First-principles data

NaO₃ (I4/mcm) was studied in PBE, where its volume equals 12.8 Å³/atom. Measurements on NaO3 (Imm2) find a volume of 13.33 Å³/atom (diffraction).

CdCl₂ (R3̄m) was studied in r²SCAN+D3(BJ), where its volume equals 24.7 Å³/atom. In the lab, it shows a volume of 24.94 Å³/atom (diffraction).

perovskite TiYO₃ was studied in MACE-MPA-0 (machine-learned potential), where its volume equals 11.7 Å³/atom. When it is measured, the volume is 11.47 Å³/atom (127 K, diffraction).

ilmenite-type NbLiO₃ was studied in CHGNet 0.3.0+D3(BJ) (machine-learned potential), where its volume equals 11.1 Å³/atom. When it is measured, the volume is 11.26 Å³/atom (diffraction).

TiNbVN3 (C2) was studied in PBEsol, where its volume equals 9.5 Å³/atom.

Ag₄Na₂S₃ (C2/m) was studied in PBEsol, where its volume equals 19.6 Å³/atom.

Within PBE, γ-AlTi is found to have a volume of 16.2 Å³/atom.

SnPbCl₄ (R3̄m) was studied in PBE, where its volume equals 28.7 Å³/atom.

Within LDA, ZrHfS₄ (P2/m) is found to have a volume of 20.8 Å³/atom.

Within PBE+D3(BJ), WTaS3Se (Pm) is found to have a volume of 18.8 Å³/atom.

L1₁-ordered CuPt was studied in PBE, where its volume equals 13.9 Å³/atom.

Within EAM (force field), L12 Fe3Ni (Pm-3m) is found to have a volume of 11.6 Å³/atom.

AgCo (P6₃/mmc) was studied in PBEsol, where its volume equals 13.7 Å³/atom.

Within PBE, InGa2PAs2 (P3m1) is found to have a volume of 24.7 Å³/atom.

Within PET-OMat-S (machine-learned potential), RuNi3 (Pmmn) is found to have a volume of 11.6 Å³/atom.

Within PBE, MgCa₃F₈ (Immm) is found to have a volume of 15.0 Å³/atom.

Within r2SCAN, Hf₂SnZrSi₄O₁₆ (Immm) is found to have a volume of 10.1 Å³/atom.

HgCd₃Sb₄S₈Cl₄ (Pm) was studied in PET-OMat-S+D3(BJ) (machine-learned potential), where its volume equals 23.1 Å³/atom.

Within PBEsol, Be (P6₃/mmc) is found to have a volume of 7.9 Å³/atom. In experiments on it, the volume is 8.11 Å³/atom (diffraction).

Within PBE+D3, AlIn₅N₂Sb₄ (Pm) is found to have a volume of 26.8 Å³/atom.

Bi3Sb (Cm) was studied in PBE, where its volume equals 35.6 Å³/atom.

Within LDA, CrSBr (Pmmn) is found to have a volume of 20.9 Å³/atom.

Within PET-OMAD-S+D3(BJ) (machine-learned potential), AlSc₅N₆ (C2/m) is found to have a volume of 10.5 Å³/atom.

Ga₂TeSe (P3m1) was studied in PBE+D3(BJ), where its volume equals 27.1 Å³/atom.

Within PBEsol, γ-AlLiO₂ is found to have a volume of 10.4 Å³/atom. When it is measured, the volume is 10.52 Å³/atom (diffraction).

Within PET-OMat-S (machine-learned potential), MnAs (Pnma) is found to have a volume of 14.1 Å³/atom.

Within SevenNet-0+D3(BJ) (machine-learned potential), bismuthinite (Bi₂S₃) (Pnma) is found to have a volume of 23.8 Å³/atom. As measured, it has a volume of 25.35 Å³/atom (diffraction).

MgCdZnS3 (Cmc21) was studied in PBE+D3(BJ), where its volume equals 22.6 Å³/atom.

Sr6Ca3La5 (Pm) was studied in PET-OMAD-S (machine-learned potential), where its volume equals 42.2 Å³/atom.

Within PBE, rhombohedral Sn₂K₂O₃ is found to have a volume of 22.5 Å³/atom. Experimentally, it has a volume of 21.28 Å³/atom (diffraction).

Within SevenNet-l3i5 (machine-learned potential), Hf4CN (Cmmm) is found to have a volume of 15.9 Å³/atom.

Ti2SnO6 (C222) was studied in PBEsol, where its volume equals 20.9 Å³/atom.